DFT results

Formula & Symmetry & Theory & Remark & Result & experiment \\
\hline
Li2SiS3 & Cmc21 & HSE06 hybrid DFT & - & computed minimum direct energy gap 4.35 eV & - \\
Tl2PoBr6 & Fm-3m & HSE06 hybrid DFT & - & computed minimum direct energy gap 3.24 eV & - \\
ZnInSbTe & R3m & HSE06 hybrid DFT & - & computed minimum direct energy gap 1.02 eV & - \\
Na2Pb2O3 & R3c & HSE06 hybrid DFT & - & computed minimum direct energy gap 3.33 eV & - \\
UO2F2 & R-3m & HSE06 hybrid DFT & - & computed minimum direct energy gap 5.00 eV & - \\
RbK2Bi & Fm-3m & HSE06 hybrid DFT & - & computed minimum direct energy gap 0.83 eV & - \\
PbSmO(BO3) & Amm2 & GGA-PBEsol & 4f levels left out & computed minimum direct energy gap 3.03 eV & - \\
Na6BaCl8 & Fm-3m & r2SCAN+rVV10 & - & computed minimum direct energy gap 5.65 eV & - \\
BiNbO4 & Cmc21 & HSE06 hybrid DFT & - & computed minimum direct energy gap 3.98 eV; computed band gap including spin-orbit coupling 3.54 eV; calculated density 7.25 g/cm3; decomposition energy ΔE_d (compound minus competing phases) 27 meV atom⁻¹ & BiNbO4 (phase not stated): band gap 2.6 eV, density 7.297 g/cm³ (from XRD lattice parameters); BiNbO4 (P-1): optical gap 3.36 eV (at an unstated temperature, by diffuse reflectance, on a polycrystal) \\
RbNaZn3O4 & Cm & HSE06 hybrid DFT & - & computed minimum direct energy gap 2.93 eV & - \\
Y2CrO6 & C2/c & HSE06 hybrid DFT & - & computed minimum direct energy gap 3.14 eV & - \\
BaPdHfS3 & Cmcm & HSE06 hybrid DFT & - & computed minimum direct energy gap 0.88 eV & - \\